Calculated properties

Calculations on Co3Au3Sn2 [R3m, #160] (under 4 GPa pressure) with LDA yield a volume per atom of 15.8 Å^3/atom. With LDA, we obtain for rhombohedral germanium selenide [R3m, #160] a volume per atom of 21.2 Å^3/atom. Experimentally, GeSe (Pnma) has a volume of 22.57 Å³/atom (diffraction). With SevenNet-0 (machine-learned potential), we obtain for BaSrMgTeO6 [F-43m] a volume per atom of 13.5 Å^3/atom. Calculations on yttrium niobate [P21/c, #14] (under uniaxial strain of -1.2% in the [001] direction) with PET-OMAD-S (machine-learned potential) yield a volume per atom of 12.9 Å^3/atom. Experimentally, unstrained YNbO4 (C2/c) has a volume of 12.22 Å³/atom (diffraction). With PBE, we obtain for Sn2CGe [R3m, #160] a volume per atom of 23.2 Å^3/atom. Calculations on ordered Hf0.25Ti0.75O2 [Cm, #8] (-0.5% isotropic strain within the (100) plane) with GFN1-xTB (tight binding) yield a volume per atom of 11.2 Å^3/atom. Calculations on Ga4N2PAs [I-42m, #121] (+2% isotropic strain within the (110) plane) with r2SCAN yield a volume per atom of 16.5 Å^3/atom. Calculations on ordered SnS0.8Se0.2 [Immm, #71] (-1% isotropic strain within the (001) plane) with LDA yield a volume per atom of 23.3 Å^3/atom. With PBE, we obtain for MgMnGe2N4 [Cm] (remark: not the ground state) a volume per atom of 13.6 Å^3/atom. Calculations on rutile titanium dioxide (under uniaxial strain of +1.2% in the [001] direction) with Buckingham (force field) yield a volume per atom of 10.2 Å^3/atom. In experiments on unstrained TiO2 (P42/mnm), the volume is 10.38 Å³/atom (diffraction). Calculations on ordered NiGe0.5Si0.5 [Pmc21, #26] (-0.5% isotropic strain within the (100) plane) with PET-MAD-S 1.6 (machine-learned potential) yield a volume per atom of 12.6 Å^3/atom. Calculations on Cu2InGaO4 [P-3m1, #164] with rSCAN yield a volume per atom of 12.3 Å^3/atom. Calculations on CaF2-type cobalt disilicide (-0.8% isotropic strain within the (001) plane) with r2SCAN yield a volume per atom of 12.4 Å^3/atom. When unstrained CoSi2 (Fm-3m) is measured, the volume is 12.87 Å³/atom (diffraction). Calculations on ordered Si0.5Ge0.5 [Cm, #8] (-2% isotropic strain within the (010) plane) with GFN1-xTB (tight binding) yield a volume per atom of 22.5 Å^3/atom. With rev-vdW-DF2, we obtain for β-silicon tetrabromide a volume per atom of 32.7 Å^3/atom. When it is measured, the volume is 33.91 Å³/atom (147 K, diffraction). Calculations on Ti8C5 [R-3m, #166] (-0.5% isotropic strain within the (11-20) plane) with PET-OMat-S (machine-learned potential) yield a volume per atom of 12.4 Å^3/atom. With SevenNet-0 (machine-learned potential), we obtain for HfCoSi [F-43m, #216] a volume per atom of 16.0 Å^3/atom. Calculations on CdZrO2Br2 [P4mm, #99] with LDA yield a volume per atom of 18.0 Å^3/atom. Calculations on W3GeSi5 [Fmm2, #42] (under 7.5 GPa pressure) with PBEsol yield a volume per atom of 13.2 Å^3/atom. With PET-MAD-S 1.6 (machine-learned potential), we obtain for WReO6 [P4/mmm, #123] a volume per atom of 13.4 Å^3/atom. Calculations on WMo2 [C2/m] with r2SCAN yield a volume per atom of 15.7 Å^3/atom. Calculations on CrSi2 [P6422] with LDA yield a volume per atom of 11.4 Å^3/atom. When CrSi2 (P6422) is measured, the volume is 12.02 Å³/atom (diffraction). With PET-MAD-S 1.6 (machine-learned potential), we obtain for ordered Ge0.875Si0.125 [Pmm2, #25] (-3% isotropic strain within the (100) plane) a volume per atom of 21.6 Å^3/atom. Calculations on Cd3STe2 [Cm] (at 2 GPa) with PBE yield a volume per atom of 31.3 Å^3/atom.